DFT results

With DFT-LDA, we obtain for a (110)-oriented slab of Pt2TaMg (≈12-Å-thick layer) a DOS within ~0.2 eV of E_F of 0.614 states/eV per atom.

With MN15-L, we obtain for a tungsten substitutional on scandium (3-fold site) in GaSc4N3 in P63/mmc, hexagonal (12.5% W doping) a DOS within ~0.4 eV of E_F of 0.268 states/eV per atom.

Calculations on a (110)-oriented slab of Al5CuRu4 (~9 Å thick ({310} of the parent cubic lattice), outermost Ru replaced by Ni) with DFT (PBEsol) yield a DOS within ~0.2 eV of E_F of 0.511 states/eV per atom.

With HISS, we obtain for the (0 1 0) K2HOBr surface in P21/m, monoclinic (6.3 Å slab) (remark: doubtful: it includes the strain energy of another functional's geometry) a specific surface energy of 0.27 J/m².

Calculations on BaLaFeBiO6 in Cm with r2SCAN meta-GGA yield a lattice constant a of 10.06 Å, a b-axis length of 5.870 Å and a unit-cell parameter c of 5.890 Å.

Calculations on an arsenic substitutional on sulfur (next to 3 Bi) in Bi3SbS3Te3 in Cm, monoclinic (on 1 of 9 sublattice sites) with TASK yield a computed largest energy gap near the Fermi level of 0.597 eV and a computed gap between the highest occupied and lowest unoccupied levels of 0.000 eV.

Calculations on a neutral vacancy on the strontium sublattice in CuAgSrGe2 in I-4m2, tetragonal (25-atom cell, chemical potentials of the pure elements) with OFR2 (remark: doubtful: it includes the strain energy of another functional's geometry) yield a formation energy of 3.91 eV.

Calculations on SrO4Cl2 in Ccce, orthorhombic with r2SCAN+D3(BJ) yield a cell volume per atom of 15.5 Å³/atom. In the lab, it shows a volume of 16.28 Å³/atom (293 K, diffraction).

With r2SCAN meta-GGA, we obtain for YSc2InN in P2/m a DOS within ~0.4 eV of E_F of 0.472 states/eV per atom.

Calculations on the (1 0 0) Ga2InBaGe surface in C2, monoclinic (4.8 Å slab) with DFT (PBEsol) yield a workfunction of 3.76 eV.

Calculations on a neutral vacancy on the bromine sublattice in ordered LiCl0.5Br0.5 in P-4m2, tetragonal (32-atom cell, chemical potentials of the pure elements) with MACE-MPA-0 (machine-learned potential) yield a formation energy of 2.93 eV.

With MACE-MPA-0+D3(BJ) (machine-learned potential), we obtain for Hg2Zn5Te7 in Cm a formation energy per atom of -0.29 eV per atom.

Calculations on the (1 0 0) ZnLaCa surface in I4mm, tetragonal (7.2 Å slab) with r2SCAN+SOC yield a computed energy band gap of 0.00 eV.

With DFT (PBEsol), we obtain for the (1 0 0) Mo4WNb2 surface in Fmm2, orthorhombic (7.9 Å slab) a DOS within ~0.2 eV of E_F of 0.918 states/eV per atom.

With HSE06+D3(BJ), we obtain for ordered Hf0.8Zr0.2Se1.6Te0.4 in P3m1, trigonal a DOS within ~0.4 eV of E_F of 0.119 states/eV per atom.

Calculations on Ni substituting for Pt (site 1 of 2) in Ba6Pt2PdAu in R3 (1 in 6) with r2SCAN meta-GGA yield a lattice constant a of 7.903 Å, a unit-cell parameter c of 22.37 Å, an average bond length at the dopant site (6 nearest neighbors) of 3.157 Å and a ΔV/V (per-atom volumes) of -0.381 %.